- (101) GeO2 surface (C2/c, no. 15): DFT (r2SCAN) ionisation energy 8.42 eV
- WO3 (P2/c): DFT (r2SCAN) volume per atom 21.5 A^3/atom [experiment: WO3 (P21/c): volume = 13.22 Å³/atom (diffraction)]
- Sr2BiScO6 (strontium bismuth scandium oxide) (P21/c, no. 14), (11-2) surface: DFT (r2SCAN) surface energy per unit area 1.23 J m⁻²
- Mg31TiIrV15O72 (P3, no. 143): DFT (r2SCAN) volume per atom 9.9 A^3/atom
- NiTiF8 (nickel titanium fluoride) (P-421m, no. 113): hybrid DFT (HSE06) theoretical Eg 3.42 eV
- Nd2Ni12As7 (neodymium nickel arsenide) (P-6, no. 174): DFT (r2SCAN) shear modulus 51 GPa, modulus of elasticity in tension 138 GPa
- FeGaV2O8 (iron gallium vanadium oxide) (C2/m, no. 12): r2SCAN+U volume per atom 11.7 A^3/atom
- Ba-Mg-Au compound Ba4MgAu5 (P21/m, no. 11): DFT (r2SCAN) bulk modulus B 36 GPa
- Ac3AgSiSe7 (P63, no. 173): r2SCAN+rVV10 ΔEf -1.72 eV/atom
- Nb2InN (P63/mmc): DFT (r2SCAN) ΔEf -0.67 eV/atom
- Gd2LuYSi2O10 (P-1, no. 2): DFT (r2SCAN) bulk modulus B 145 GPa
- Al2SbAs (P-4m2): DFT (r2SCAN) high-frequency dielectric constant ε∞ (r2SCAN) 9.35